DFT results

1. manganese(II) selenide (MnSe) [No. 164]: mTASK net magnetic moment 0.0 μB per atom
2. O₂Pb₂Se₂Zr [No. 139], under uniaxial strain of +2% in the [110] direction: hybrid DFT (HSE06) volume 21 Å³ per atom
3. ordered K₀.₅Li₀.₅Sn₂Br₅ [No. 97]: MACE-MPA-0 (machine-learned potential) (remark: without LO-TO splitting) highest zone-center phonon frequency 178 cm⁻¹
4. chalcopyrite-type ZGP, (110) in-plane biaxial strain of -0.5%: vdW-DF2 hole mass (harmonic mean over directions) 0.105 m_e, energy relative to the unstrained cell 0.777 meV/atom, mean in-plane stress, positive in tension -0.694 GPa [lab value: unstrained ZnGeP2 (chalcopyrite, I-42d): hole mass 0.5 m_e]
5. Mg3CdO4 [Pmmm]: DFT (PBEsol) volume 10 Å³ per atom
6. α-tungsten monoboride, under uniaxial strain of +3% in the [100] direction: r²SCAN+rVV10 density of states within about 0.2 eV of the Fermi level 0.284 states/eV per atom, energy relative to the unstrained cell 12.06 meV/atom, uniaxial stress, positive in tension 12.44 GPa
7. tricobalt phosphide (Co₃P) [No. 82]: DFT (r2SCAN) (remark: doubtful) volume 11 Å³ per atom
8. TaTi₂ [No. 227]: DFT (PBEsol) density of states within about 0.2 eV of the Fermi level 1.829 states/eV per atom, spin polarisation near the Fermi level 5.66 %, shear modulus (Hill average) 8.91 GPa, Young's modulus (Hill average) 26.16 GPa, elastic constant C11 170.8 GPa, elastic constant C12 119.5 GPa
9. PtSCl2 [P-1], +2.4% biaxial strain in the (100) plane: r²SCAN+rVV10 theoretical band gap 2.0 eV
10. marcasite FeS2 [Pnnm], -1.2% uniaxial strain along [010]: DFT (PBEsol) mean electron effective mass 1.48 electron masses
11. Al₃Hf₄Ti [No. 69]: DFT (r2SCAN) theoretical band gap 0.0 eV
12. C₃₄H₄₂N₆NiS₄ [No. 2]: r²SCAN+D3(BJ) lowest optical phonon at the zone centre (negative if imaginary) 29.77 cm⁻¹
13. LuSF [R-3m], +2.25% shear strain between [0001] and [11-20]: DFT (r2SCAN) lowest optical phonon at the zone centre (negative if imaginary) 44.25 cm⁻¹, mean electronic relative permittivity 4.600, long-wavelength refractive index (mean over directions) 2.145
14. CoNi4Al5 [P3m1], at 4 GPa: hybrid DFT (HSE06) net magnetic moment 0.2 μB per atom
15. Ca4CdSn2 [R-3m], at 4 GPa: DFT (r2SCAN) volume 29 Å³ per atom
16. ordered Cd₀.₇₅Mg₀.₂₅S₀.₅Se₀.₅ [No. 65], under uniaxial strain of -0.5% in the [010] direction: DFT (r2SCAN) lattice constant a 7.861 Å, lattice constant b 10.97 Å, lattice constant c 3.916 Å, density 5.739 g/cm³, mean distance to the nearest neighbour 2.725 Å, shortest distance from Mg to its first shell of neighbours 2.700 Å
17. CCdCr₂ [No. 8], ferromagnetic alignment: DFT (r2SCAN) density of states within about 0.4 eV of the Fermi level 0.633 states/eV per atom, spin polarisation near the Fermi level 12.72 %
18. anticotunnite lithia, external pressure of 4 GPa: CHGNet 0.3.0 (machine-learned potential) volume 8 Å³ per atom [lab value: Li2O (Fm-3m) at ambient pressure: volume 8.18 Å³/atom (diffraction)]
19. Pt5Ni7 [Pmmm]: MACE-MPA-0 (machine-learned potential) elastic Debye temperature 335.6 K
20. ClFNa [No. 139], (110) in-plane biaxial strain of -0.8%: hybrid DFT (HSE06) volume 18 Å³ per atom
21. Cu₃S₃TaTe [No. 160], +2% [11̄00] uniaxial strain, lateral dimensions fixed: rev-vdW-DF2 mean electron effective mass 1.15 electron masses
22. Ag₂GaGeO₆Y [No. 5], external pressure of 6 GPa: hybrid DFT (HSE06) lattice constant a 5.266 Å, lattice constant b 9.176 Å, lattice constant c 5.989 Å, density 6.232 g/cm³, mean distance to the nearest neighbour 1.974 Å, shortest distance from Ge to its first shell of neighbours 1.870 Å
23. Ba₂O₇Ru₂ [No. 227], constrained to the Ca₂Ru₂O₇ lattice: DFT (r2SCAN) density of states within about 0.4 eV of the Fermi level 0.648 states/eV per atom
24. carbon dioxide (CO₂) [No. 136], external pressure of 0.5 GPa: rVV10 (remark: doubtful) hole mass (harmonic mean over directions) 2.915 m_e
25. δ-Al₃Pd₂ [No. 164]: N12 theoretical band gap 0.0 eV
26. FeCo2Ni9 [P4/mmm], at 4 GPa: hybrid DFT (HSE06) (remark: doubtful: the cells may be in different spin or electronic states, so their differences needn't come from the stated change) net magnetic moment 1.2 μB per atom
27. CeFeSi [No. 129], (001) in-plane biaxial strain of +2.25%: DFT (PBEsol) strain normal to the (001) plane -1.487 %
28. InS₃Sc [No. 10]: BLYP (remark: doubtful) hole mass (harmonic mean over directions) 1.226 m_e
29. BiSb₃Y₄ [No. 13]: hybrid DFT (HSE06) theoretical band gap 0.0 eV
30. m-Nb₁₂O₂₉: DFT (r2SCAN) volume 14 Å³ per atom [lab value: volume 13.96 Å³/atom (diffraction)]
31. ordered Mg₀.₅Cd₀.₂₅Hg₀.₂₅Te [No. 82], (001) in-plane biaxial strain of -1.5%: DFT (r2SCAN) mean electron effective mass 0.15 electron masses
32. OSiTi₃ [No. 221]: AM05 density of states within about 0.2 eV of the Fermi level 1.502 states/eV per atom